First-principles data

With DSH, we obtain for hexagonal perovskite Ba$_{5}$Nb$_{4}$O$_{15}$ a theoretical largest E$_{g}$ near the Fermi energy of 5.214 eV and a theoretical energy of the lowest unoccupied state relative to the highest occupied state of 5.214 eV. As measured, it has an optical gap of 3.91 eV (at an unstated temperature, from the onset of diffuse reflectance, on a powder).
Calculations on Bi substituting for Sn in TiSn3S7Se in R3m (1 in 6) with HSE03 (remark: doubtful) yield a theoretical largest E$_{g}$ near the Fermi energy of 0.512 eV, a net spin magnetisation per cell of 0.000 μB and a max. atomic spin moment m$_{s}$ of 0.000 μB.
Calculations on a neutral vacancy on the Se sublattice (next to 1 Hf and 2 Zr) in Hf$_{3}$ZrS$_{4}$Se$_{4}$ in P2/m (24 atoms per supercell) with HSE06+D3(BJ) (remark: doubtful: the moment doesn't fit the electron count, so bands are partly filled on this k-mesh) yield a theoretical largest E$_{g}$ near the Fermi energy of 0.350 eV, a theoretical energy of the lowest unoccupied state relative to the highest occupied state of 0.000 eV, a net spin magnetisation per cell of 1.5 μB and a max. atomic spin moment m$_{s}$ of 0.240 μB.
Calculations on Cl substituting for O (6-fold site) in Na4NpO5 in I4/m (1 in 20) with HSE (remark: doubtful) yield a theoretical largest E$_{g}$ near the Fermi energy of 2.294 eV.